DFT results

Calculations on In substituting for Si (site 2 of 4) in GeSi2C2Sn [P3m1] (1 in 12) with PBEsol yield a substitutional energy of 1.50 eV.
Calculations on a free-standing 2D crystal of CdCl2-type nickel iodide [R-3m] (4 layers) with MACE-MPA-0+D3(BJ) (machine-learned potential) (remark: not the ground state) yield a cleaving energy of 0.34 J/m^2.
With PET-OMat-S (machine-learned potential), we obtain for a (100) slab of Co-Ni-Cu compound CoNiCu [Imm2] (6.2 Å film) an E<sub>surf</sub> of 2.19 J/m^2.
With PBE, we obtain for a (11-20) slab of Al<sub>2</sub>NP [R3m] (5.2 Å film) (remark: doubtful: it includes the strain energy of another functional's geometry) an E<sub>surf</sub> of 0.74 J/m^2.
Calculations on Nb-site Ge in Ba<sub>3</sub>SrNb<sub>2</sub>O<sub>9</sub> (barium strontium niobium oxide) [P-3m1] (1 in 4) with PBE yield a net magnetic moment of the simulation cell (spin only) of 0.973 μB and a largest on-site spin moment of 0.191 μB.
Calculations on a (11-20) slab of WC-type molybdenum monocarbide (5.8 Å film) with LDA (remark: doubtful: it includes the strain energy of another functional's geometry) yield an E<sub>surf</sub> of 3.79 J/m^2.
With r2SCAN+rVV10, we obtain for a neutral O self-interstitial in yavapaiite-type BaSnP<sub>2</sub>O<sub>8</sub> (36-atom cell, from the pure elements) an E<sub>form</sub> of 2.01 eV.
Calculations on Nb-site Hf in D022 niobium trialuminide (1 in 9) with LDA yield an a of 3.806 Å, a lattice parameter c of 8.552 Å, an average nearest-neighbor distance at the 12-coordinate dopant site of 2.819 Å and a change in average atomic volume of 0.858 %.
Calculations on a (010) slab of Cd<sub>5</sub>HgS<sub>6</sub> (cadmium mercury sulfide) [Cm] (6.3 Å film) with r2SCAN yield a valence band maximum below the vacuum level of 5.98 eV.
With PBEsol+D3(BJ), we obtain for the (11-20) surface of In3Al2P4As [R3m] (8.1 Å film) an electron affinity (EA) of 3.97 eV.
Calculations on a (110) slab of chalcopyrite silver indium selenide [I-42d] (12.9 Å film) with PBEsol+D3(BJ)-ATM yield an electron affinity (EA) of 4.74 eV.
Calculations on Ca6SnGeO2 [P4/mmm] with PBE (remark: doubtful: it includes the strain energy of another functional's geometry) yield a formation energy per atom of -1.56 eV/atom.
With PBEsol, we obtain for MgCd<sub>2</sub>Zn<sub>5</sub>O<sub>8</sub> (magnesium cadmium zinc oxide) [P3m1] an a of 3.300 Å and a lattice parameter c of 21.65 Å.
With LDA, we obtain for a free-standing 2D crystal of 3R-tungsten disulfide [R3m] (1 layer) a valence band maximum below the vacuum level of 5.94 eV. In the lab, WS2 (R3m) shows an ionisation energy of 5.74 eV (film, 1 layer).
With WC, we obtain for BaGe<sub>5</sub> (barium germanide) [Imma] a density of states within about 0.4 eV of the Fermi energy of 0.272 states/eV per atom.
With PET-OMat-S (machine-learned potential), we obtain for CoNiGeSi [P2<sub>1</sub>/m] a min. optical phonon freq. at Γ (imag. as negative) of 118.0 cm-1.
With PBE, we obtain for a (11-20) slab of CoNiAs<sub>2</sub> (cobalt nickel arsenide) [P-3m1] (7.2 Å film) a work function Φ of 4.96 eV.
With PBEsol, we obtain for CuCrS<sub>2</sub> (copper chromium disulfide) [R3m] a largest on-site spin moment of 2.815 μB. As measured, it has an ordered moment of 2.37 μB (for Cr, by neutron diffraction).
With LDA, we obtain for Pt<sub>5</sub>S<sub>7</sub>Se<sub>3</sub> [P3m1] a density of states within about 0.4 eV of the Fermi energy of 0.187 states/eV per atom.
Calculations on a (100) slab of LaSi<sub>2</sub>NbO<sub>8</sub> [I-4m2] (10.3 Å film) with r2SCAN yield a valence band maximum below the vacuum level of 7.24 eV.
Calculations on a (100) slab of Mg-Ag compound MgAg<sub>3</sub> [I4/mmm] (8.1 Å film) with PW91 yield a density of states within about 0.2 eV of the Fermi energy of 0.322 states/eV per atom.
Calculations on a neutral Au interstitial in ThAu [Cmcm] (24-atom cell) with r2SCAN+SOC yield a density of states within about 0.4 eV of the Fermi energy of 0.845 states/eV per atom.
With PBE, we obtain for the Ca-Eu compound CaEu [P-6m2] a volume per atom of 42.3 Å3/atom.
With PBEsol, we obtain for the (0001) surface of Li2AuP [P63/mmc] (15.6 Å film) (remark: doubtful: it includes the strain energy of another functional's geometry) an E<sub>surf</sub> of 0.45 J/m^2.
Calculations on CsScMoWO<sub>8</sub> [P3m1] with LDA yield an electron band mass of 1.22 m0.
With PBE, we obtain for Sn-site Bi in rock-salt tin selenide [Fm-3m] (1 in 16) an a of 6.060 Å, an average nearest-neighbor distance at the 6-coordinate dopant site of 3.023 Å and a change in average atomic volume of 0.213 %.
With LDA, we obtain for a (100) slab of Ca-Au-Pb compound Ca<sub>2</sub>Au<sub>2</sub>Pb [P4/mbm] (4.0 Å film) an E<sub>surf</sub> of 1.16 J/m^2.
Calculations on K-site Na in K<sub>2</sub>TaNbO<sub>6</sub> (potassium tantalum niobium oxide) [Fm-3m] (1 in 8) with r2SCAN (remark: doubtful: the cell's symmetry or starting geometry may have kept it from a lower structure) yield a substitutional energy of 0.24 eV.
Calculations on zinc-blende SnGe with PET-OMAD-S (machine-learned potential) yield an incompressibility of 49 GPa.
Calculations on InAlGa2O6 [R3] with PBEsol (remark: doubtful) yield a directionally averaged hole effective mass (harmonic mean) of 1.618 m0.
Calculations on a (110) slab of diamond cubic silicon [Fd-3m] (3.9 Å film, hydrogen-capped) with HSE06@PBE yield a calculated smallest direct gap of 2.874 eV. When bulk Si (Fd-3m) is measured, the smallest direct gap is 3.4 eV (298 K, at Γ).
With PBEsol, we obtain for Li-site Na in tetragonal gamma-lithium aluminate (1 in 8) a substitutional energy of 1.02 eV.